First-principles data

crystal  symmetry  system  functional  remark  result  experimental value
monoclinic BrNbO5W  P21, no. 4  -  r²SCAN  -  average volume per atom 17 Å^3/atom  -
trigonal Be5Hf2LaY  P-3m1, no. 164  -  r²SCAN  -  average volume per atom 18 Å^3/atom  -
tetragonal AcLuPt  I4/mmm, no. 139  -  r²SCAN  -  magnetic moment per atom 0.0 μB/atom  -
CdTe, doped with 10^17.4 cm⁻³ As, grown at 420 °C with anion share 0.2  -  -  HSE (33% exact exchange) defect energies in mass action  in holes, at the solubility limit  log₁₀(doping limit/cm⁻³) 17.02  -
hexagonal Pt2SiZn(10-12) surface  P63/mmc, no. 194  -  r²SCAN  -  surface energy σ 1.3 J m⁻²  -
tetragonal AlCuSe4Si  I-4, no. 82  -  HSE06  -  theoretical bandgap energy 2.2 eV  -
rhombohedral germanium(II) iodide  R-3m, no. 166  -  rev-vdW-DF2  -  average volume per atom 36 Å^3/atom  GeI2 (P-6m2): volume 32.94 Å³/atom (diffraction)
Rh2Pt3Ga  C2/m  -  r²SCAN  -  average volume per atom 15 Å^3/atom  -
orthorhombic Ba2Pt(111) surface  Cmcm, no. 63  -  PBE  -  surface energy σ 0.3 J m⁻²  -
Na2CoIrS4  P-3m1  -  HSE06  -  theoretical direct band gap 1.77 eV  -
GaAs with 1×10¹³ cm⁻³ Cd at +0.6% strain  -  -  VASP (r²SCAN)  the next with an even envelope  splitting ΔE to the next level 18.2 meV  -
tetragonal CsI5Sn2  I4/mcm, no. 140  -  r²SCAN+rVV10  -  formation energy from the elements -0.9 eV atom⁻¹  -
4H-SiC, doped with 10^20 cm⁻³ Al, grown at 2100 °C with anion share 1 and 10^−4 bar of hydrogen, annealed at 1600 °C  -  -  VASP (PBEsol)  hydrogen from H2 or its compound with the anion, whichever gives it the lower chemical potential  log₁₀ of the valence-band hole concentration in cm⁻³ 19.40; acceptor level E_A 0.160 eV; common logarithm of the solubility per cubic centimeter 20.62; thermodynamic supersaturation -0.607 eV  -
half-Heusler NbCoSb  F-43m  -  PBEsol  -  magnetic moment per atom 0.0 μB/atom  -
tetragonal LiNOSi  P42/m, no. 84  -  r²SCAN  -  theoretical bandgap energy 5.3 eV  -
LaPdGe  P63/mmc  (0001) surface  r²SCAN  -  surface energy σ 1.3 J m⁻²  -
F–Si(O)–CH2–Si–Br dimers at +1% strain  -  -  r²SCAN ΔSCF with a full core hole  -  2p core-level shift (CLS) of the right-hand silicon atom 1.04 eV  -
trigonal BiLiO2  P-3m1, no. 164  -  r²SCAN+rVV10  -  formation energy from the elements -1.4 eV atom⁻¹  -
GaN–AlN alloy (29% AlN) doped with Mg to 10^18 cm⁻³ and grown at 900 °C, anion share 1 and a hydrogen partial pressure of 10^0 bar  -  -  Ours   (r²SCAN)  hydrogen from H2 or its compound with the anion, whichever gives it the lower chemical potential  Fermi energy ε_F at a temperature of 300 K 0.182 eV  -
monoclinic barium tellurite  P21/m, no. 11  -  HSE06  -  theoretical bandgap energy 3.6 eV  band gap 3.7 eV (powder, diffuse reflectance)
sodium-doped Cu2O with a dopant concentration of 10^18 cm⁻³, grown at 900 °C with anion share 0.4 and a hydrogen partial pressure of 10^0 bar  -  -  Ours   (r²SCAN)  hydrogen from H2 or its compound with the anion, whichever gives it the lower chemical potential  log10 of the compensating charge density in cm⁻³ 16.23  -
tetragonal CuS2Zn  I-42d, no. 122  -  r²SCAN  -  theoretical bandgap energy 0.0 eV  -
orthorhombic F6HgPb2  Immm, no. 71  element: F, temperature: 800, vacancies: 0  PET-MAD corrected by r²SCAN, by classical dynamics  -  base-10 logarithm of the fluorine tracer diffusion coefficient (or its upper limit) in the pristine crystal at 800 K from molecular dynamics using a DFT-corrected interatomic potential -4.73 cm²/s; logarithm of the fluorine ion conductivity (or its upper limit) in the pristine crystal at 800 K 0.46 log₁₀ of S/cm; activation energy for F diffusion in the perfect crystal from MD with a DFT-corrected potential 0.24 eV  -
orthorhombic GeLa2Ru2(121) surface  Immm, no. 71  -  r²SCAN  perhaps lowered by a distortion  surface energy σ 0.9 J m⁻²  -